Computed values

Compound, Case, expt., Theory, Remark, Result
wurtzite InAs, -, InAs (F-43m): formation enthalpy = -58.6 kJ/mol (298 K), r²SCAN+rVV10, -, formation energy -0.35 eV atom⁻¹
palladinite (PdO), (100) surface plane, -, r2SCAN, -, work function 5.62 eV
beta-NaFeO2-type MgSiN2, (210) surface plane, -, r2SCAN, may be polar, surface formation energy 2.33 J/m2
Ruddlesden–Popper Sr4Ti3O10, -, "Sr4Ti3O10 (I4/mmm): band gap = 3.39 eV (film, 49.3 nm, in the basal plane, ellipsometry and reflectivity)", HSE06, -, calculated band gap 3.36 eV